burpalite (Na2CaZrSi2O7F2): calculated and measured properties

Volume: calculated: r2SCAN 12.75 Å³/atom | lab: 12.78 Å³/atom (diffraction)
Density: calculated: r2SCAN 3.33 g/cm³ | lab: 3.33 g/cm³ (burpalite)